CdZnS2 (cadmium zinc sulfide) (P3m1, #156) was studied in GW (G₀W₀@PBE), where its calculated minimum direct energy gap equals 2.421 eV. GaPSe4 (I-4, #82) (-2.4% biaxial strain in the (001) plane) was studied in HSE06@PBE, where its calculated minimum direct energy gap equals 2.800 eV. HfPtSe4 (P2/m) (+1% biaxial strain in the (100) plane) was studied in GW (G₀W₀@PBE), where its calculated minimum direct energy gap equals 1.228 eV. Within r²SCAN+D3(BJ), In3Ga5Te3Se5 (P3m1, #156) (+1.6% biaxial strain in the (11-20) plane) (remark: doubtful: the gap is so narrow that the bands may be crossed or inverted) is found to have a calculated minimum direct energy gap of 0.117 eV. tungsten(IV) sulfide (WS2) (P63/mmc, #194) (+2% uniaxial strain along [11-20]) was studied in PBE+D3(BJ), where its calculated minimum direct energy gap equals 1.722 eV. In experiments on WS2 (P63/mmc), the smallest direct gap is 1.97 eV (roughly, as the A exciton's energy, at an unstated temperature, by spectroscopic ellipsometry, on exfoliated multilayer flakes). MgCdZn2O4 (magnesium cadmium zinc oxide) (Pm, #6) (+1% uniaxial strain along [001]) was studied in PBE+D3, where its calculated minimum direct energy gap equals 0.741 eV. stannite Cu2HgSiTe4 (I-42m, #121) was studied in PBEsol (remark: doubtful: the gap is so narrow that the bands may be crossed or inverted), where its calculated minimum direct energy gap equals 0.052 eV. Within HSE06, In3ScN4 (indium scandium nitride) (Pm, #6) is found to have a calculated minimum direct energy gap of 1.729 eV. Within r²SCAN, Cd2Al3GaS8 (cadmium aluminum gallium sulfide) (C2, #5) (+4.5% biaxial strain in the (010) plane) is found to have a calculated minimum direct energy gap of 2.701 eV. Li5TaO5 (lithium tantalum oxide) (C2/m, #12) (+1.6% uniaxial strain along [100]) was studied in GW (G₀W₀@PBE), where its calculated minimum direct energy gap equals 5.939 eV. MgGeSe2 (P3m1, #156) was studied in AM05 (remark: doubtful: the gap is so narrow that the bands may be crossed or inverted), where its calculated minimum direct energy gap equals 0.362 eV. cubic magnesium dioxide (+0.5% biaxial strain in the (110) plane) was studied in HSE06@PBE, where its calculated minimum direct energy gap equals 6.656 eV. In the lab, MgO2 (Pa-3) shows an optical gap of 4.41 eV (nanostructure, UV-Vis absorption).